{"compound": "CSi3", "space_group": "R3m", "system": "biaxially strained by +2.4% in the (0001) plane, cell otherwise fixed", "method": "PBEsol", "remark": "doubtful", "energy relative to the unstrained cell [meV/atom]": 9.657}
{"compound": "Ta2WCo9", "space_group": "P-3m1", "method": "SevenNet-l3i5 (machine-learned potential)", "lowest optical phonon at the zone centre (negative if imaginary) [cm⁻¹]": 71.79}
{"compound": "RbAu", "space_group": "Pm-3m", "method": "LAK", "remark": "without LO-TO splitting", "top optical phonon [cm⁻¹]": 67}
{"compound": "witherite (BaCO3)", "space_group": "Pnma", "method": "PBEsol", "mean electron mass [electron masses]": 0.92}
{"compound": "AgAu3O2", "space_group": "R-3m", "method": "AM05", "lowest optical phonon at the zone centre (negative if imaginary) [cm⁻¹]": 66.07}
{"compound": "SrSm", "space_group": "R-3m", "method": "MACE-MPA-0 (machine-learned potential)", "remark": "without LO-TO splitting", "top optical phonon [cm⁻¹]": 85}
{"compound": "WSSe", "space_group": "P-6m2", "system": "-1% biaxial strain parallel to (0001)", "method": "LDA+SOC", "mean electron mass [electron masses]": 0.46}
{"compound": "rocksalt magnesium monosulfide", "system": "+2% biaxial strain parallel to (001)", "method": "LDA", "hole mass (harmonic mean over directions) [m_e]": 0.474, "energy relative to the unstrained cell [meV/atom]": 7.189, "mean in-plane stress, positive in tension [GPa]": 3.258}
{"compound": "CoNi3", "space_group": "Cmmm", "system": "+1% biaxial strain parallel to (001)", "measured": "unstrained CoNi3 (Fm-3m): ordered moment 1.9 μB (for Co, neutron diffraction)", "method": "r2SCAN", "density of states within about 0.2 eV of the Fermi level [states/eV per atom]": 0.981, "mean Fermi velocity [10⁵ m/s]": 3.112, "spin polarisation near the Fermi level [%]": -73.44, "largest spin moment on one atom [μB]": 1.926}
{"compound": "Al4P3As", "space_group": "R3m", "system": "ε_[1-100] = -3%, uniaxial", "method": "HSE06", "calculated smallest direct gap [eV]": 2.888}
{"compound": "Pb2RuTiO6", "space_group": "I4/m", "method": "MACE-MPA-0 (machine-learned potential)", "volume [Å³ per atom]": 13}
{"compound": "WSi", "space_group": "P-6m2", "method": "PBE", "density of states within about 0.2 eV of the Fermi level [states/eV per atom]": 0.328, "mean Fermi velocity [10⁵ m/s]": 4.779}
{"compound": "aluminum orthotantalate", "space_group": "Cmmm", "method": "PBEsol", "mean electron mass [electron masses]": 0.80}
{"compound": "Sr6Ru2ZnO12", "space_group": "C2/m", "system": "+2.25% biaxial strain parallel to (001)", "method": "PBE", "longest distance from Zn to its first shell of neighbours [Å]": 2.157, "strain normal to the (001) plane [%]": -1.749}
{"compound": "SrAg2Si2", "space_group": "I4/mmm", "measured": "volume 20.11 Å³/atom (diffraction)", "method": "PET-MAD-S 1.6 (machine-learned potential)", "volume [Å³ per atom]": 20}
{"compound": "Sr2GaSbO6", "space_group": "Fm-3m", "system": "-1% biaxial strain parallel to (110)", "method": "PBEsol", "hole mass (harmonic mean over directions) [m_e]": 0.954, "energy relative to the unstrained cell [meV/atom]": 2.864, "mean in-plane stress, positive in tension [GPa]": -3.444}